First-principles data

formula, space group, method, remark, bulk modulus [GPa], observed
K2Mg(CO3)2, R-3m, optB86b-vdW, -, 63, "bulk modulus = 57 GPa (single crystal, synchrotron single-crystal XRD in a diamond-anvil cell)"
Ti2CS MAX phase, -, revPBE+D3, -, 202, "bulk modulus = 191 GPa (powder, synchrotron X-ray diffraction in a diamond anvil cell to 47 GPa)"
ScF3, Pm-3m, optB88-vdW, -, 94, "bulk modulus = 60 GPa (powder, high-pressure diffraction in silicone oil)"
cubic EuF2 (europium(II) fluoride), "Fm-3m, no. 225", r2SCANh, -, 77, "bulk modulus = 64.4 GPa (fluorite, single crystal, 300 K, adiabatic, from single-crystal constants, ultrasonic pulse)"
galenobismutite (PbBi2S4), -, "HSE06, Reuss's bound, as under hydrostatic pressure", it relaxed far from the starting structure, 24, "bulk modulus = 51 GPa (galenobismutite, single crystal, third-order Birch-Murnaghan fit to 20.9 GPa, X-ray diffraction under pressure)"
CuInTe2, I-42d, revTPSS, -, 48, bulk modulus = 45 GPa (at room temperature)
chalcopyrite CuGaS2, I-42d, B3LYP, -, 69, bulk modulus = 94 GPa (chalcopyrite)
filled skutterudite LaRu4Sb12, -, r2SCAN meta-GGA, -, 101, bulk modulus = 98 GPa (filled skutterudite)